Simulation summary

CHGNet 0.3.0 (machine-learned potential) run on FeAl2O4 (Fd-3m) finished: volume = 10.0 Å³/atom; vs experiment: volume = 9.69 Å³/atom (diffraction)
PBEsol run on MoPtNiAl3 (Amm2, No. 38), uniaxial strain ε = -2.4% along [100] finished: volume = 13.7 Å³/atom
PET-MAD-S 1.6 (machine-learned potential) run on Ga2Al2PAs3 (R3m) finished: volume = 22.2 Å³/atom
PET-OMat-S (machine-learned potential) run on TaNbCN (P4/mmm) finished: volume = 11.1 Å³/atom